First-principles data

MnSe (Cmc21) by r2SCAN => cell volume per atom 25.0 Å3/atom; vs measured: MnSe (P63mc): volume 24.70 Å³/atom (diffraction)
AlFeMnMo (P4mm), +1.2% biaxial strain in the (100) plane by HSEsol => density of states N(E) averaged over approximately E_F ± 0.2 eV 0.207 states/eV per atom, average v_F 3.898 10⁵ m/s, strain energy per atom 5.694 meV atom⁻¹, direction-averaged in-plane stress σ_ip (positive for tension) 6.075 GPa
Ge3Si2C (P3m1), +1% biaxial strain in the (10-10) plane, other dimensions held by HISS => strain energy per atom 3.056 meV atom⁻¹, direction-averaged in-plane stress σ_ip (positive for tension) 2.677 GPa
BaCa3Se4 (P4/mmm) by PBEsol => directionally averaged hole effective mass (harmonic mean) 0.391 mₑ, G_VRH 29.14 GPa, Young's modulus E in the Hill approximation 72.55 GPa, C11 83.05 GPa, C12 41.38 GPa
ScO2 (P-1) by HSE06 (remark: doubtful: the cell isn't fully relaxed) => calculated band gap 0.00 eV
Y6P3TeS2 (C2/m) by PBEsol => bulk modulus 88 GPa
CMo2 (P-3m1), -0.75% biaxial strain in the (10-10) plane by r2SCAN => lowest optical-branch frequency at the BZ center (negative for an imaginary mode) 195.7 cm^-1
Al2CoIr (Fm-3m), on the lattice of IrRhAl2 by LDA => total magnetic moment per atom 0.00 μB per atom
Ti2WIn (P4/mmm) by vdW-DF3-opt2 => formation enthalpy -0.19 eV per atom
Cu2Si (Immm) by PBEsol => bulk modulus 154 GPa
delta′-NbN, at 5 GPa by LDA => calculated band gap 0.00 eV; vs measured: NbN (phase not stated) at ambient pressure: band gap 0 eV (a metal, no gap)
Ru7Rh (Fmm2) by LDA => calculated band gap 0.00 eV
MgAgBa2 (Amm2) by HSE06 => bulk modulus 15 GPa
In3MgBa (I-4m2) by AM05 => density of states N(E) averaged over approximately E_F ± 0.2 eV 0.325 states/eV per atom
Al2V3HfC2 (P3m1) by r2SCAN => cell volume per atom 13.0 Å3/atom
C (Fd-3m), -1.2% biaxial strain in the (110) plane by r2SCAN => strain energy per atom 6.881 meV atom⁻¹, direction-averaged in-plane stress σ_ip (positive for tension) -15.97 GPa
Na2CsAs (R3m) by r2SCAN => cell volume per atom 37.1 Å3/atom
Ca2CoPt3 (R-3m) by SCAN+rVV10 (remark: not the ground state) => cell volume per atom 17.3 Å3/atom
YFCl2 (C2/c) by r2SCAN => cell volume per atom 20.6 Å3/atom
SrGeSeO6 (P312) by PBEsol (remark: doubtful) => directionally averaged hole effective mass (harmonic mean) 4.630 mₑ
Ir2Zr2Ca (Fmmm) by PET-OMAD-S (machine-learned potential) => cell volume per atom 21.9 Å3/atom
TaIr5 (C2/m) by r2SCAN => lowest optical-branch frequency at the BZ center (negative for an imaginary mode) 110.1 cm^-1
H4NI phase III by PET-MAD-S 1.6+D3(BJ) (machine-learned potential) => cell volume per atom 13.1 Å3/atom
TaS2 (R-3m), +6.75% shear strain between [11-20] and [1-100] by vdW-DF2 => density of states N(E) averaged over approximately E_F ± 0.2 eV 0.609 states/eV per atom, average v_F 4.479 10⁵ m/s, strain energy per atom 14.81 meV atom⁻¹, shear component of the stress tensor 3.307 GPa